Calculated properties

| Formula | Space group | System | Theory | Remark | Result | lab value |
|---|---|---|---|---|---|---|
| trigonal GaSCl | P3m1, #156 | - | r2SCAN+D4 | - | shear modulus 15.3 GPa; Young modulus 38.8 GPa | - |
| rhombohedral Li2Ni2Ga3 | R3m, #160 | (0001) face, spin polarisation off | r2SCAN | - | γ_surf 0.63 J/m² | - |
| TiCo5 | P4/mmm | interstitial H | r2SCAN | - | binding energy of an extra hydrogen atom to the host lattice 0.13 eV; effective volume of one added hydrogen atom 1.0 Å^3; ΔM_tot of the cell on adding one H atom -0.97 Bohr magnetons; drop in the cell's total magnetization with one H atom added 0.97 Bohr magnetons | - |
| orthorhombic KRh2GeAs | Cmcm, #63 | - | r2SCAN | - | mass per unit volume 5.98 g/cc; decomposition energy (negative if stable) 5 meV atom⁻¹; cohesive energy (E_coh) 4.32 eV atom⁻¹; density of states at the Fermi level 0.24 per eV per atom | - |
| rhombohedral TlLu15Bi16O48 | R3, #146 | - | r2SCANh | - | V/N 15.3 Å³ per atom | - |
| orthorhombic HfNbO4 | P2_12_12, #18 | - | r2SCAN | the magnetic order is undecided | largest atomic magnetic moment 0.49 Bohr magnetons; magnetization 0.16 T; unsigned degree of spin polarisation at E_F 100 %; energetic preference for ferromagnetism over the lowest-lying alternative ordering 2 meV per magnetic atom | - |
| triclinic BPSeS2 | P-1, #2 | - | r2SCAN+rVV10 | - | enthalpy of formation -0.33 eV atom⁻¹ | - |
| rhombohedral Ni4Ga3Si | R3, #146 | (21-31) face, spin polarisation off | r2SCAN | - | γ_surf 1.53 J/m² | - |
| orthorhombic NaSi2N3 | Cmc2_1, #36 | - | r2SCAN | - | V/N 10.5 Å³ per atom | volume 10.59 Å³/atom (293 K, diffraction) |
| LaVO4 | Pbcn | - | r2SCAN | - | V/N 13.9 Å³ per atom | LaVO4 (P21/c): volume 13.90 Å³/atom (293 K, diffraction) |
| Cd(OH)Cl | R3m | - | r2SCAN+rVV10 | - | shear modulus 17 GPa; Young modulus 45 GPa | - |
| hexagonal Fe6Ge2B | P-62m, #189 | - | r2SCAN | - | bulk modulus B 180 GPa | - |
| monoclinic Ti3GeSi5 | C2, #5 | (2 0 1) face | r2SCAN | on (201), next to Si and Ti, at a higher saddle than the lowest, with the bond at 1.85 Å | r2SCAN saddle-point energy for N2 dissociation 0.11 eV | - |
| monoclinic Ti5V4C6 | P2_1/m, #11 | - | r2SCAN | - | enthalpy of formation -0.74 eV atom⁻¹ | - |
| triclinic Ta6V2Os8Ir8Zn8H | P1, #1 | spin polarisation off | r2SCAN | - | V/N 14.2 Å³ per atom | - |
| triclinic barium pyroborate (Ba2B2O5) | P-1, #2 | - | r2SCAN | - | enthalpy of formation -2.97 eV atom⁻¹ | - |
| tetragonal C2O5F2 | P4_12_12, #92 | - | r2SCAN+rVV10 | - | V/N 11.8 Å³ per atom | - |
| tetragonal Ru2NbGe | I4/mmm, #139 | - | r2SCAN-L | - | mass per unit volume 10.26 g/cc; density of states at the Fermi level 0.43 per eV per atom | - |
| orthorhombic tricobalt boride (Co3B) | Pnma, #62 | (1 1 1) face | r2SCAN | - | γ_surf 2.67 J/m² | - |
| AgHg2BSe4 | P1 | no spin | r2SCAN+rVV10 | - | mass per unit volume 7.39 g/cc; cohesive energy (E_coh) 2.88 eV atom⁻¹ | - |
| Na2CaGeO4 | Pmn21 | - | r2SCAN+U, scaled to measurement | - | r2SCAN+U-derived photon energy of Mn(II) emission 2.47 eV | - |
| Bi2S3 | R-3m | (0001) surface | r2SCAN+rVV10 | - | γ_surf 0.14 J/m² | - |
| tetragonal ZrIn | P4/mmm, #123 | - | r2SCAN | - | mass per unit volume 7.80 g/cc; decomposition energy (negative if stable) -34 meV atom⁻¹; cohesive energy (E_coh) 4.48 eV atom⁻¹; density of states at the Fermi level 0.58 per eV per atom | - |
| monoclinic BiInO4 | P2/c, #13 | (1 1 -1) face | r2SCAN | - | γ_surf 1.06 J/m² | - |
| Fe3(BO3)2 | Pnnm | - | r2SCAN | - | largest atomic magnetic moment 3.42 Bohr magnetons; magnetization 0.00 T; energetic preference for ferromagnetism over the lowest-lying alternative ordering -18 meV per magnetic atom | - |
| monoclinic In23MoAs8Te24 | Cm, #8 | - | r2SCAN+rVV10 | - | enthalpy of formation -0.35 eV atom⁻¹ | - |
| Ni4SnGe | P21/m | (100) surface, slab: large | r2SCAN | - | H adsorption energy (r2SCAN) -0.25 eV; Cl adsorption energy (r2SCAN) -1.15 eV; r2SCAN adsorption energy of H relative to that of Cl 0.90 eV | - |
| ilmenite-type cadmium metagermanate | - | - | NEVPT2 | - | Ni²⁺ ³T_2 absorption band energy 0.64 eV; Ni²⁺ ³A_2 → ³T_1(F) transition energy 1.11 eV; Ni²⁺ ³A_2 → ³T_1(P) transition energy 2.84 eV | - |
| Cs2ZnZrSe4 | Fddd | - | r2SCAN+rVV10 | - | enthalpy of formation -1.40 eV atom⁻¹ | - |
| triclinic RhZr7Sn15WO48 | P1, #1 | - | r2SCAN | - | enthalpy of formation -2.27 eV atom⁻¹ | - |
| Sc3Ti3BTe2 | P-62m | - | r2SCAN | - | magnetic moment 0.00 μB/atom | - |
| monoclinic ZnGa2GeAsP3 | Cm, #8 | - | an optimally tuned hybrid (PBE-based) | - | tuned percentage of short-range HF exchange 22.2 %; mean-square spread of the Wannier orbital chosen for optimal tuning 3.27 Å² | - |